We ran DFT-PBE on orthorhombic In2AlNAs2 (space group Imm2, no. 44) (remark: without LO-TO splitting) and found that its highest phonon wavenumber at q = 0 (without LO–TO splitting) is 408 cm⁻¹. We ran DFT-PBEsol on tetragonal HfSe2 (hafnium selenide) (space group I4_1/amd, no. 141) (remark: without LO-TO splitting) and found that its highest phonon wavenumber at q = 0 (without LO–TO splitting) is 205 cm⁻¹. We ran SevenNet-l3i5 (machine-learned potential) on orthorhombic KNaVNbO6 (space group Pmmm, no. 47) (remark: without LO-TO splitting) and found that its highest phonon wavenumber at q = 0 (without LO–TO splitting) is 821 cm⁻¹. We ran PET-OMAD-S (machine-learned potential) on orthorhombic TaWMo2N4 (tantalum tungsten molybdenum nitride) (space group Pmm2, no. 25) (remark: without LO-TO splitting) and found that its highest phonon wavenumber at q = 0 (without LO–TO splitting) is 556 cm⁻¹. We ran PET-OMAD-S (machine-learned potential) on orthorhombic Zn5SSe3Te (space group Imm2, no. 44) (remark: without LO-TO splitting) and found that its highest phonon wavenumber at q = 0 (without LO–TO splitting) is 289 cm⁻¹. When trigonal Mn3Co6Ga2Ge (manganese cobalt gallium germanide) (space group P-3m1, no. 164) is calculated with MACE-MPA-0 (machine-learned potential) (remark: without LO-TO splitting), the highest phonon wavenumber at q = 0 (without LO–TO splitting) is 250 cm⁻¹. We ran MACE-MPA-0 (machine-learned potential) on orthorhombic BiAsO4 (space group Cmmm, no. 65) (remark: without LO-TO splitting) and found that its highest phonon wavenumber at q = 0 (without LO–TO splitting) is 690 cm⁻¹. We ran PET-OMAD-S (machine-learned potential) on orthorhombic Cd4ZnSe2Te3 (space group Imm2, no. 44) (remark: without LO-TO splitting) and found that its highest phonon wavenumber at q = 0 (without LO–TO splitting) is 188 cm⁻¹. We ran PET-OMat-S (machine-learned potential) on tetragonal RbCuCrN2 (rubidium copper chromium nitride) (space group P-4m2, no. 115) (remark: without LO-TO splitting) and found that its highest phonon wavenumber at q = 0 (without LO–TO splitting) is 508 cm⁻¹. We ran PET-MAD-S 1.6 (machine-learned potential) on hexagonal WSi2 (space group P6_222, no. 180) (under biaxial strain of +2% in the (11-20) plane) (remark: without LO-TO splitting) and found that its highest phonon wavenumber at q = 0 (without LO–TO splitting) is 413 cm⁻¹. As measured, WSi2 (I4/mmm) has a highest zone-centre phonon of 450 cm⁻¹ (film, Raman scattering). When cubic NiAs2 (nickel arsenide) (space group Fm-3m, no. 225) (+1.5% strain along the [110] axis, no transverse cell relaxation) is calculated with MACE-MPA-0 (machine-learned potential) (remark: without LO-TO splitting), the highest phonon wavenumber at q = 0 (without LO–TO splitting) is 136 cm⁻¹. When trigonal In3PAsSb (space group P3m1, no. 156) is calculated with PET-OMat-S (machine-learned potential) (remark: without LO-TO splitting), the highest phonon wavenumber at q = 0 (without LO–TO splitting) is 286 cm⁻¹. When trigonal NiBi2 intermetallic (space group P31m, no. 157) is calculated with MACE-MPA-0 (machine-learned potential) (remark: without LO-TO splitting), the highest phonon wavenumber at q = 0 (without LO–TO splitting) is 189 cm⁻¹. We ran DFT-PBEsol on orthorhombic CaSrZr2O6 (calcium strontium zirconium oxide) (space group Cmmm, no. 65) (remark: without LO-TO splitting) and found that its highest phonon wavenumber at q = 0 (without LO–TO splitting) is 759 cm⁻¹. When Na2CoFeO4 (space group P-3m1) is calculated with SevenNet-0 (machine-learned potential) (remark: without LO-TO splitting), the highest phonon wavenumber at q = 0 (without LO–TO splitting) is 511 cm⁻¹. We ran MACE-MPA-0 (machine-learned potential) on rhombohedral CuCdC2O6 (space group R-3, no. 148) (remark: without LO-TO splitting) and found that its highest phonon wavenumber at q = 0 (without LO–TO splitting) is 1323 cm⁻¹. We ran SevenNet-l3i5 (machine-learned potential) on Cs2SeBr3I3 (space group R3m) (remark: without LO-TO splitting) and found that its highest phonon wavenumber at q = 0 (without LO–TO splitting) is 186 cm⁻¹. When tetragonal ScBN2 (space group P4/mmm, no. 123) is calculated with PET-OMAD-S (machine-learned potential) (remark: without LO-TO splitting), the highest phonon wavenumber at q = 0 (without LO–TO splitting) is 745 cm⁻¹. We ran SevenNet-0+D3(BJ) (machine-learned potential) on rhombohedral YAlO3 (yttrium aluminum oxide) (space group R-3c, no. 167) (under biaxial strain of +1.5% in the (0001) plane) (remark: without LO-TO splitting) and found that its highest phonon wavenumber at q = 0 (without LO–TO splitting) is 733 cm⁻¹. When monoclinic Zr3CoNi4Si4 (zirconium cobalt nickel silicide) (space group Pm, no. 6) is calculated with PET-OMat-S (machine-learned potential) (remark: without LO-TO splitting), the highest phonon wavenumber at q = 0 (without LO–TO splitting) is 445 cm⁻¹. We ran DFT-PBEsol on cubic MoAg intermetallic (space group Pm-3m, no. 221) (remark: without LO-TO splitting) and found that its highest phonon wavenumber at q = 0 (without LO–TO splitting) is 177 cm⁻¹. We ran LDA+U on Na2O (space group Pn-3m) (on the lattice of Ag2O) (remark: without LO-TO splitting) and found that its highest phonon wavenumber at q = 0 (without LO–TO splitting) is 614 cm⁻¹. We ran EAM (force field) on Re (space group P63/mmc) (+1% uniaxial strain along [0001]) (remark: without LO-TO splitting) and found that its highest phonon wavenumber at q = 0 (without LO–TO splitting) is 242 cm⁻¹. When rhombohedral Ag6GaAlF12 (silver gallium aluminum fluoride) (space group R-3m, no. 166) is calculated with PET-MAD-S 1.6 (machine-learned potential) (remark: without LO-TO splitting), the highest phonon wavenumber at q = 0 (without LO–TO splitting) is 664 cm⁻¹. When orthorhombic In2GaSe3 (indium gallium selenide) (space group Immm, no. 71) is calculated with PET-MAD-S 1.6 (machine-learned potential) (remark: without LO-TO splitting), the highest phonon wavenumber at q = 0 (without LO–TO splitting) is 143 cm⁻¹. When orthorhombic In3PAs2 (space group Pmm2, no. 25) (under biaxial strain of -1% in the (001) plane) is calculated with GFN1-xTB (tight binding) (remark: without LO-TO splitting), the highest phonon wavenumber at q = 0 (without LO–TO splitting) is 339 cm⁻¹. When trigonal Ga5AlN4P2 (space group P3m1, no. 156) is calculated with PET-MAD-S 1.6 (machine-learned potential) (remark: without LO-TO splitting), the highest phonon wavenumber at q = 0 (without LO–TO splitting) is 683 cm⁻¹. When tetragonal PtPb3Se3Te (space group P4/mmm, no. 123) is calculated with PET-MAD-S 1.6 (machine-learned potential) (remark: without LO-TO splitting), the highest phonon wavenumber at q = 0 (without LO–TO splitting) is 129 cm⁻¹. We ran MACE-MPA-0 (machine-learned potential) on Ni3Al (space group Fm-3m) (at 6 GPa) (remark: without LO-TO splitting) and found that its highest phonon wavenumber at q = 0 (without LO–TO splitting) is 323 cm⁻¹. When Zn6SSe5 (space group Cm) is calculated with Stillinger-Weber (force field) (remark: without LO-TO splitting), the highest phonon wavenumber at q = 0 (without LO–TO splitting) is 432 cm⁻¹. When tetragonal Fe6PtNi5 intermetallic (space group P4/mmm, no. 123) is calculated with EAM (force field) (remark: without LO-TO splitting), the highest phonon wavenumber at q = 0 (without LO–TO splitting) is 298 cm⁻¹. When orthorhombic Ge4SSe3 (space group Pmmm, no. 47) is calculated with PET-OMAD-S (machine-learned potential) (remark: without LO-TO splitting), the highest phonon wavenumber at q = 0 (without LO–TO splitting) is 181 cm⁻¹.